With PBEsol, quasi-harmonic to first order, we obtain for Na12BeTe3F8 in I-43m, no. 217 a mean linear thermal expansion at 300 K by PBEsol of 33.7 10⁻⁶/K, a mean Grüneisen parameter at 300 K by PBEsol of 1.54 and a thermal pressure coefficient at 300 K by PBEsol of 3.28 MPa/K.
With the Bethe-Salpeter equation (on r2SCAN's bands), we obtain for K2MgRuH6 in P-3m1, no. 164 a binding energy of the lowest singlet exciton by the Bethe-Salpeter equation of 1.656 eV, a height of the first bright exciton above the lowest singlet of 1194 meV, a separation of the lowest singlet from the first that isn't dark of 1157 meV and a height of the lowest singlet exciton above the lowest triplet of 278.0 meV.
With DD-r2SCANH with spin-orbit coupling, we obtain for RbBr3 in R-3m, no. 166 a calculated band gap of 4.0 eV.
Calculations on Eu3MgSi2O8 in C2/c with DFT (r2SCAN) yield a largest atomic moment of 6.78 μB, a magnetisation of 1.37 T and a lead of parallel spins over the best other order of 5 meV per magnetic atom.
With DFT (r2SCAN), we obtain for Ta4ReC5 in R3m a volume of 11 Å³ per atom.
With derived from G₀W₀@r2SCAN (with r2SCAN's spin-orbit coupling added), we obtain for 1T-ZrS2 in P-3m1, no. 164 a calculated mismatch between 0.8 eV and the gap by G0W0 with spin-orbit coupling of 1.36 eV.
With DFT (r2SCAN), we obtain for K2Sr(CO3)2 in R-3m a volume of 15 Å³ per atom.
Calculations on Lu2O2S in P-3m1, no. 164 with DFT (r2SCAN) yield a volume of 15 Å³ per atom.
Calculations on Ho2MgTiO6 in P2_1/m, no. 11 with DFT (PBEsol) yield an electronic permittivity of 4.96, a lowest optical vibration at Γ of 85 cm⁻¹, a highest vibration at Γ, with the longitudinal shift of 712 cm⁻¹ and a mean frequency of the polar vibrations of 170 cm⁻¹.
With r2SCAN+rVV10, we obtain for CsSnSb in Pnma, no. 62 a density of 4.66 g/cm³, an energy above competing phases of 44 meV/atom and a cohesive energy of 2.75 eV/atom.
Calculations on NaPa3O8 in I4/mmm, no. 139 with hybrid DFT (HSE06) yield a calculated least direct gap of 4.23 eV.
With DFT (r2SCAN), we obtain for Na2TiMo3O12 in R3 a net magnetic moment of 0.0 μB per atom.
Calculations on CsCl-type HfRh with DFT (r2SCAN) yield a density of 13.60 g/cm³, an energy above competing phases of 73 meV/atom and a states at Fermi level of 0.89 per eV per atom.
Calculations on Sr3Cu2Zn2Sb4 in P-3m1, no. 164 with hybrid DFT (HSE06) yield a calculated band gap of 0.0 eV.
With DFT (PBE), we obtain for Ti2RuSn in Fm-3m a density of 7.74 g/cm³, an energy above competing phases of 324 meV/atom, a cohesive energy of 5.35 eV/atom and a states at Fermi level of 1.96 per eV per atom.
With r2SCAN+rVV10, we obtain for CsIBr2 in R-3m, no. 166 a change of the mean refractive index with pressure of 62.33 10⁻³ per GPa, a largest stress-optic coefficient of 57.39 per TPa, a largest acousto-optic figure of merit for longitudinal sound of 143.39 10⁻¹⁵ s³/kg and a largest Brillouin figure n⁷p²/ρv of 1362 10⁻⁹ m² s/kg.
Calculations on Ca2ThS3 in C2/m, no. 12 with DFT (r2SCAN) yield a width of the hyperbolic range of photon energy of 0.00 eV, a chroma C* of 25, a lightness L* of 41, a redness a* of 20, a yellowness b* of -15 and a least plasma energy over polarisations of 3.13 eV.
With DFT (r2SCAN), we obtain for NaCl in P6_3/mmc, no. 194 a net magnetic moment of 0.0 μB per atom.
Calculations on Ca2Pb(TeO3)3 in P2_1/c, no. 14 with r2SCAN+rVV10 yield a net magnetic moment of 0.0 μB per atom.
With r2SCAN+rVV10, we obtain for KBr2Cl in P4/mmm, no. 123 a density of 2.56 g/cm³ and a cohesive energy of 2.38 eV/atom.
Calculations on Ca2GaGeN2 in P4mm, no. 99 with r2SCAN+rVV10 yield a share of sunlight that a flat surface absorbs of 46 % and a share of daylight that a film 20 nm thick passes of 47 %.
Calculations on RaBaH3 in P2_1/m, no. 11 with DFT (r2SCAN) yield a largest atomic moment of 0.05 μB, a magnetisation of 0.09 T, a size of the spin polarisation at Fermi level of 10 % and a lead of parallel spins over the best other order of 27.4 meV per magnetic atom.
With PBEsol, harmonic, we obtain for Ba2ScF7 in Immm a lowest optical phonon at Γ (negative if imaginary) by PBEsol of 70 cm⁻¹, a highest phonon at Γ without the LO shift by PBEsol of 447 cm⁻¹, a lowest phonon among the waves that double the cell (negative if imaginary) by PBEsol of -77 cm⁻¹, a most imaginary phonon (negative, or 0 if there is none) by PBEsol of -77 cm⁻¹ and a top of the phonon spectrum by PBEsol of 455 cm⁻¹.
With PBEsol, harmonic, we obtain for Pb2MgTeO6 in R-3 (element: Te) a lowest optical phonon at Γ (negative if imaginary) by PBEsol of -13 cm⁻¹, a highest phonon at Γ without the LO shift by PBEsol of 722 cm⁻¹, a lowest phonon among the waves that double the cell (negative if imaginary) by PBEsol of 15 cm⁻¹, a most imaginary phonon (negative, or 0 if there is none) by PBEsol of -22 cm⁻¹ and a top of the phonon spectrum by PBEsol of 723 cm⁻¹. Measurements on Pb2MgTeO6 (Fm-3m) find a highest zone-centre phonon of 761 cm⁻¹ (powder, Raman).
Calculations on ordered Ba0.125Ca0.875BrF in Pmm2, no. 25 with vdW-DF3-opt2 yield a net magnetic moment of 0.0 μB per atom.
Calculations on LiCuP in I4/mmm with DFT (PBEsol) yield a formation energy of -0.3 eV per atom.
Calculations on Ca2Pd in Fm-3m, no. 225 with linear response in PBEsol yield an electron-phonon coupling λ of 0.12.
With DFT (PBEsol), we obtain for ordered LiMg0.5Zn0.5 in F-43m, no. 216 a formation energy of -0.1 eV per atom.
With DFT (r2SCAN), we obtain for Sr2Mg(BO3)2 in C2/m, no. 12 a density-of-states mass of the electrons of 0.70 mₑ, an electron mass in the lightest direction of 0.44 mₑ, an electron mass in the heaviest direction of 0.96 mₑ, an electrons' distance to the next band at their edge of 0.38 eV, a density-of-states mass of the holes of 3.76 mₑ and a hole mass in the lightest direction of 1.01 mₑ.
With DFT (r2SCAN), we obtain for LuInGa2O6 in P31m a density of 7.49 g/cm³, an energy above competing phases of 33 meV/atom and a cohesive energy of 5.41 eV/atom.
With DFT (r2SCAN), we obtain for Ba3WO5Cl2 in Imm2, no. 44 an electronic permittivity of 3.52.
With r2SCAN with spin-orbit coupling, we obtain for BaSn2As2 in R-3m (temperature: 600, doping: 20) a peak power factor with electrons at 600 K for 10 fs of 27.0 μW/(cm K²), a conductivity mass with 10²⁰ holes per cm³ at 600 K of 0.38 mₑ, a peak power factor with holes at 600 K for 10 fs of 19.0 μW/(cm K²) and a peak power factor with holes at 600 K for 10 fs along the best axis of 22.3 μW/(cm K²).